Simulation summary

When Ba2InO3F (P4/nmm, no. 129) is calculated with vdW-DF3-opt2, the calculated bandgap is 2.13 eV. Measurements on it find a band gap of 4.28 eV (powder, diffuse reflectance).
We ran DFT-LDA on Li2ZnCl2Br2 (Cmmm) and found that its direction-averaged optical dielectric constant is 3.616 and its zero-frequency electronic refractive index (directional average) is 1.902.
When aluminium arsenate (Cmcm, no. 63) is calculated with GW (G₀W₀@HSE06), the calculated min. direct gap is 6.630 eV.
We ran HISS on Sc2AgAl (Cmcm) and found that its average volume per atom is 19.9 Å3/atom.
We ran r2SCAN+rVV10 on HfIrSi2 (Pmn21, no. 31) and found that its E_f is -0.68 eV atom⁻¹.
When half-Heusler ZrPdGe (F-43m, no. 216) is calculated with hybrid DFT (HSE06), the calculated bandgap is 0.91 eV.
We ran DFT-LDA on CaLaAgSe3 (P21/m) and found that its calculated min. direct gap is 0.911 eV.
We ran hybrid DFT (HSE06) on CaCrMnP2 (I-4m2) (remark: doubtful: it relaxed to a cell whose proportions differ from the given one's by over 8%) and found that its magnetic moment per atom is 1.21 Bohr magnetons per atom.